compound, symmetry, case, method, volume [Å³/atom], expt.
orthorhombic W4Mo3, Fmmm, -, EAM (force field), 15.8, -
rhombohedral carbon (C), R-3, -, GFN1-xTB (tight binding), 5.4, "C (Fd-3m): volume = 5.67 Å³/atom (323 K, diffraction)"
LaGaSb2, C2221, -, PBEsol, 26.8, -
Tl2CsScF6, I4/m, at 8 GPa, PBEsol, 17.0, -
monoclinic SnGe2, C2/m, ε_biax = +3% in the (001) plane, GFN1-xTB (tight binding), 27.4, -
trigonal GeSnS3Se, P3m1, ε_biax = -3% in the (0001) plane, LDA, 20.2, -
MgZn2O3, P3m1, P3m1 order with 17% unlike pairs, PBEsol, 11.8, -
CuPt-ordered Ga2SbAs, -, -, SCAN, 25.7, -
rhombohedral Cu3TeS3Cl, R3m, ε_biax = +1% in the (0001) plane, PBEsol, 19.6, "unstrained Cu3TeS3Cl (R3m): volume = 20.34 Å³/atom (293 K, diffraction)"
rhombohedral HfSiC2, R3m, -, PET-OMat-S+D3(BJ) (machine-learned potential), 13.0, -
monoclinic Zn2ZrTiO6, C2/m, -, MACE-MPA-0 (machine-learned potential), 13.0, -
orthorhombic HfSi2O6, C222, -, PBE, 17.2, -